Simulation summary

In the lab, unstrained Nb (Im-3m) shows a band gap of 0 eV (a metal, no gap). bcc niobium ((001)-plane biaxial strain: -1.5%) was studied in DFT (LDA), where its theoretical Eg equals 0.00 eV. As measured, Mg2SiO4 (forsterite, Pnma) at ambient pressure has a band gap of 8.8 eV (298 K, approximate value). Mg2SiO4 (magnesium orthosilicate) [Fd-3m] (external pressure of 2.5 GPa) was studied in DFT-PBEsol, where its theoretical Eg equals 5.06 eV. strontiofluorite (strontium fluoride) (external pressure of 20 GPa) was studied in SCAN, where its theoretical Eg equals 8.53 eV. hexagonal lithium phosphide was studied in GW (G₀W₀@PBEsol), where its theoretical Eg equals 1.47 eV. In the lab, GaSb (F-43m) at ambient pressure shows a band gap of 0.68 eV (300 K). Within DFT-PBE, zinc-blende GaSb [F-43m] (at 1 GPa) is found to have a theoretical Eg of 0.00 eV. Within PBE0, cubic antiperovskite Ca3NBi is found to have a theoretical Eg of 1.65 eV. Within HSE06@PBE, CaZn2P2 [P-3m1] (at 20 GPa) is found to have a theoretical Eg of 1.28 eV. BeWO4 [F-43m] was studied in DFT (LDA), where its theoretical Eg equals 4.88 eV. In experiments on Sr3NSb (Pm-3m), the optical gap is 1.15 eV (at an unstated temperature, by diffuse reflectance, on a powder). Within DFT (LDA), antiperovskite Sr3NSb [Pm-3m] (remark: doubtful: the gap is so narrow that the bands may be crossed or inverted) is found to have a theoretical Eg of 0.14 eV. Experiment gives unstrained SnS2 (P-3m1) a band gap of 2.17 eV. berndtite (tin disulfide) [P-3m1] ((0001)-plane biaxial strain: +1%) was studied in GW (G₀W₀@PBE), where its theoretical Eg equals 1.85 eV. tetragonal BaO2 [I4/mmm] was studied in DFT-r2SCAN, where its theoretical Eg equals 2.74 eV. When Pb3Ca (Pm-3m) is measured, the band gap is 0 eV (L1_2, a metal, no gap). Pb3Ca [Pm-3m] was studied in DFT-r2SCAN, where its theoretical Eg equals 0.00 eV. Within HSE06@PBE, B2AsSb [R3m] (ε = +1.5% along [0001], all other strain components zero) is found to have a theoretical Eg of 1.21 eV. TiTaC [R3m] was studied in DFT-r2SCAN, where its theoretical Eg equals 0.00 eV. Within HSE06@PBE, CdGeN2 (cadmium germanium nitride) [R-3m] (at the lattice parameters of ZnGeN2) is found to have a theoretical Eg of 2.45 eV. In the lab, Al0.5In0.5N (alloy, wurtzite, P63mc) shows an optical gap of 2.56 eV (film, sputtered on sapphire, degenerate n-type 10^20-10^21 cm-3, Burstein-Moss shifted). AlInN2 [R-3m] (+2.25% [1-100]/[0001] shear strain) was studied in DFT (LDA), where its theoretical Eg equals 1.69 eV. Experiment gives ZnO (hexagonal) a band gap of 3.44 eV (direct, at low temperature). Within revTPSS, rock-salt zinc oxide [Fm-3m] is found to have a theoretical Eg of 0.82 eV. WNbGe4 [P4/mmm] (at the lattice parameters of VWGe4) was studied in DFT-PBE, where its theoretical Eg equals 0.00 eV. GaSc2N3 [P-3m1] was studied in DFT-PBEsol, where its theoretical Eg equals 0.69 eV. When unstrained BN (cubic, F-43m) is measured, the band gap is 6.4 eV. Within PBEsol+D3(BJ), BN (boron nitride) [F-43m] ((001)-plane biaxial strain: +1%) is found to have a theoretical Eg of 4.12 eV. Within rSCAN, InAlO3 [R3m] (-1.5% biaxial strain in the (0001) plane) is found to have a theoretical Eg of 3.09 eV. ZrSiC2 [R3m] (at the lattice parameters of TiSiC2) was studied in rev-vdW-DF2, where its theoretical Eg equals 0.90 eV. BGaAl2N4 [I-4] was studied in PBE0@PBE, where its theoretical Eg equals 4.98 eV. Within DFT-PBEsol, Ba3CaS4 [Pm-3m] is found to have a theoretical Eg of 2.05 eV. In the lab, unstrained ZnTe (F-43m) shows a band gap of 2.26 eV (298 K). Within HSE06@PBE, ZnTe (zinc telluride) [F-43m] ((001)-plane biaxial strain: -0.8%) is found to have a theoretical Eg of 2.25 eV. Experimentally, AlAs (F-43m) has a band gap of 2.16 eV. zinc-blende AlAs [F-43m] was studied in GW (G₀W₀@PBE), where its theoretical Eg equals 2.07 eV. Experiment gives Cu3Pt (ordered L1_2, Pm-3m) at ambient pressure a band gap of 0 eV (metallic, no gap). Within r2SCAN+rVV10, Cu3Au-type Cu3Pt (external pressure of 1.5 GPa) is found to have a theoretical Eg of 0.00 eV. Within DFT-PBE, antifluorite sodium sulfide [Fm-3m] (external pressure of 3 GPa) is found to have a theoretical Eg of 2.73 eV. In the lab, unstrained SiC (3C, F-43m) shows a band gap of 2.2 eV (bulk). Within HSEsol, 3C-silicon carbide ((001)-plane biaxial strain: +0.5%) is found to have a theoretical Eg of 2.10 eV. Within DFT-PBE, rock-salt lithium hydride (external pressure of 10 GPa) is found to have a theoretical Eg of 2.80 eV. Al4As3P [P-43m] was studied in DFT-r2SCAN, where its theoretical Eg equals 1.71 eV. Experimentally, GaP (F-43m) has a band gap of 2.25 eV (p-type). Within GW (G₀W₀@PBEsol), zinc-blende gallium phosphide ((001)-plane biaxial strain: +1.5%) is found to have a theoretical Eg of 1.80 eV.